{"compound": "RhNiMnMg", "space_group": "F-43m", "method": "r²SCAN", "Im ε_inter at ħω = 0.5 eV": 14, "Im ε_inter at ħω = 0.75 eV": 26, "Im ε_inter at ħω = 1 eV": 33, "Im ε_inter at ħω = 1.25 eV": 33, "Im ε_inter at ħω = 1.5 eV": 25, "Im ε_inter at ħω = 2 eV": 17}
{"compound": "AlNbO4", "space_group": "F-43m", "method": "r²SCAN", "splitting of the top two valence bands [eV]": 0.00}
{"compound": "Nb6Zn7", "space_group": "R-3m", "method": "r²SCAN", "volume-normalized absorption cross section of a small nanosphere in water (400–700 nm) [μm²/μm³]": 13, "volume-normalized absorption cross section of a small nanosphere in water (700–1350 nm) [μm²/μm³]": 4.1}
{"compound": "C10H10Br6CuN2", "space_group": "P-1", "method": "r²SCAN+rVV10", "distance to the convex hull [meV atom⁻¹]": 204, "crystal binding energy relative to isolated atoms [eV/atom]": 4.37, "density ρ [g/cm^3]": 2.71}
{"compound": "NiNa4PoO6", "space_group": "P-1", "method": "r²SCAN+U", "mean Bader basin volume V_Bader of Na [Å3]": 7.9, "mean Bader basin volume V_Bader of Ni [Å3]": 9.4, "mean Bader basin volume V_Bader of Po [Å3]": 12.0, "mean Bader basin volume V_Bader of O [Å3]": 15.0}
{"compound": "Cr2Sr5N7", "space_group": "P-1", "method": "r²SCAN", "distance to the convex hull [meV atom⁻¹]": 0.0, "crystal binding energy relative to isolated atoms [eV/atom]": 4.63, "density ρ [g/cm^3]": 4.68}
{"compound": "Ni3Sn", "space_group": "P63/mmc", "method": "r²SCAN", "elastic shear modulus [GPa]": 74.2, "Young's modulus [GPa]": 197, "Poisson ratio (ν)": 0.32, "density ρ [g/cm^3]": 9.77, "bulk modulus −V(∂P/∂V) [GPa]": 187, "universal anisotropy": 0.28}
{"compound": "SnCrMgCl6", "space_group": "Cc", "method": "r²SCAN+U+rVV10", "avg. Bader charge (Mg) [e]": 1.74, "avg. Bader charge (Cr) [e]": 1.40, "avg. Bader charge (Sn) [e]": 1.38, "avg. Bader charge (Cl) [e]": -0.75}
{"compound": "MgLaGe2", "space_group": "I41/amd", "method": "r²SCAN", "enthalpy of formation [eV/atom]": -0.7}
{"compound": "monoclinic BiSrO3", "method": "r²SCAN", "hole effective mass along the b axis [m₀]": 0.61, "m*_h,a [m₀]": 0.82, "m_h* (⊥ ab plane) [m₀]": 8.7}
{"compound": "RhAuBi4", "space_group": "C2/c", "method": "r²SCAN+rVV10", "ρλ figure of merit along the worst transport axis [×10⁻¹⁶ Ω m²]": 30.2}
{"compound": "Au3PdY2Ge4", "space_group": "P-4m2", "method": "r²SCAN", "yttrium 4d density of states at the Fermi energy per eV per yttrium atom": 0.52, "palladium 4d density of states at the Fermi energy per eV per palladium atom": 0.29, "gold 5d density of states at the Fermi energy per eV per gold atom": 0.10, "germanium 4s density of states at the Fermi energy per eV per germanium atom": 0.056, "germanium 4p density of states at the Fermi energy per eV per germanium atom": 0.34}
{"compound": "La5PtGe2", "space_group": "Pbam", "method": "r²SCAN", "450 nm reflectance [%]": 45, "550 nm reflectance [%]": 50, "633 nm reflectance [%]": 53, "650 nm reflectance [%]": 54}
{"compound": "germanium dioxide", "space_group": "R32", "method": "r²SCAN", "cell volume per atom [Å³/atom]": 19, "measured": "GeO2 (P42/mnm): volume 9.23 Å³/atom (diffraction)"}
{"compound": "Mn2BiCsBr8", "space_group": "R32", "method": "r²SCAN+U+rVV10", "conduction-band effective mass parallel to the ab plane [m₀]": 4.4, "electron m* (∥ c) [m₀]": 19}
{"compound": "C5H7NO", "space_group": "P21/c", "method": "r²SCAN+rVV10", "O-site V_zz [×10²¹ V/m²]": -13.5, "EFG asymmetry (O)": 0.46, "O quadrupolar coupling magnitude [MHz]": 8.34, "position of the highest-frequency peak in the oxygen NQR spectrum [MHz]": 2.41, "N-site V_zz [×10²¹ V/m²]": -5.40, "EFG asymmetry (N)": 0.44}
{"compound": "KAgPO4", "space_group": "Pna21", "method": "r²SCAN", "cell volume per atom [Å³/atom]": 15}
{"compound": "MgIn2", "space_group": "P2/m", "method": "r²SCAN", "real relative permittivity (n² − k²) at 633 nm": -39, "imaginary dielectric function ε_2(633 nm)": 17}
{"compound": "AgNiY2", "space_group": "P4/mmm", "method": "r²SCAN", "Im ε_inter at ħω = 0.5 eV": 30, "Im ε_inter at ħω = 0.75 eV": 20, "Im ε_inter at ħω = 1 eV": 18, "Im ε_inter at ħω = 1.25 eV": 12, "Im ε_inter at ħω = 1.5 eV": 9.4, "Im ε_inter at ħω = 2 eV": 8.4}
{"compound": "Ni2Rh7", "space_group": "P-31m", "method": "r²SCAN", "cell volume per atom [Å³/atom]": 13}
{"compound": "LaCoGa2", "space_group": "Cmmm", "method": "r²SCAN", "largest local spin moment inside an integration sphere [μ_B]": 1.39}
{"compound": "Ta3WTe2S6", "space_group": "Imm2", "method": "r²SCAN+rVV10", "W-site V_zz [×10²¹ V/m²]": -14.2, "EFG asymmetry (W)": 0.16, "Te-site V_zz [×10²¹ V/m²]": 30.8, "EFG asymmetry (Te)": 0.14}
{"compound": "Rh2YGeSi", "space_group": "I4mm", "method": "r²SCAN", "Y 4d electron count per atom (filled states)": 2.0, "yttrium 4d band centre (filled states only, Fermi level at zero) [eV]": -2.90, "Rh 4d electron count per atom (filled states)": 8.4, "rhodium 4d band centre (filled states only, Fermi level at zero) [eV]": -3.33, "Ge 4s electron count per atom (filled states)": 1.3, "germanium 4s band centre (filled states only, Fermi level at zero) [eV]": -9.72}
{"compound": "PdBa2O2F2", "space_group": "I4/mmm", "method": "r²SCAN", "real relative permittivity (n² − k²) at 633 nm": 3.3, "imaginary dielectric function ε_2(633 nm)": 0.38}
{"compound": "AgHfY2", "space_group": "P4/mmm", "method": "r²SCAN", "cell volume per atom [Å³/atom]": 25}
{"compound": "GaYTe2", "space_group": "R-3m", "method": "r²SCAN+rVV10", "Te 5p electron count per atom (filled states)": 4.5, "tellurium 5p band centre (filled states only, Fermi level at zero) [eV]": -3.47}
{"compound": "LaTlCs2Br6", "space_group": "P21/c", "method": "r²SCAN+rVV10", "avg. Bader charge (Cs) [e]": 0.86, "avg. Bader charge (Tl) [e]": 0.69, "avg. Bader charge (La) [e]": 2.00, "avg. Bader charge (Br) [e]": -0.73}
{"compound": "Sc5IrZn4", "space_group": "P4/mmm", "method": "r²SCAN", "remark": "metallic, and in good metals electrons carry most of the heat", "K/G": 2.77, "compressional wave velocity [km s⁻¹]": 4.75, "speed of sound (transverse waves) [km s⁻¹]": 2.34, "Debye velocity [km s⁻¹]": 2.63, "Debye temp. [K]": 299, "minimum phonon thermal conductivity [W m-1 K-1]": 0.76}
{"compound": "MgHfCu2", "space_group": "Fm-3m", "method": "r²SCAN", "avg. Bader charge (Mg) [e]": 1.57, "avg. Bader charge (Hf) [e]": 1.34, "avg. Bader charge (Cu) [e]": -1.46}
{"compound": "PtLaP", "space_group": "P63/mmc", "method": "r²SCAN", "ρλ figure of merit along the worst transport axis [×10⁻¹⁶ Ω m²]": 57.2}
{"compound": "CrTl2F5", "space_group": "P4/mmm", "method": "r²SCAN+U shifted to the HSE06 gap", "direct-transition absorption onset at α = 1 × 10⁴ cm⁻¹ [eV]": 5.65, "calculated absorption onset energy minus bandgap [eV]": 1.36, "direct-transition absorption onset at α = 10 × 10⁴ cm⁻¹ [eV]": 6.33, "direct contribution to the absorption coefficient at 589 nm [per μm]": 0.00, "photovoltaic efficiency limit of a 0.5 μm film from direct optical transitions [%]": 0.0}
{"compound": "Zr3TaCo8", "space_group": "R3m", "method": "r²SCAN", "DOS at the Fermi level [per eV per atom]": 0.73}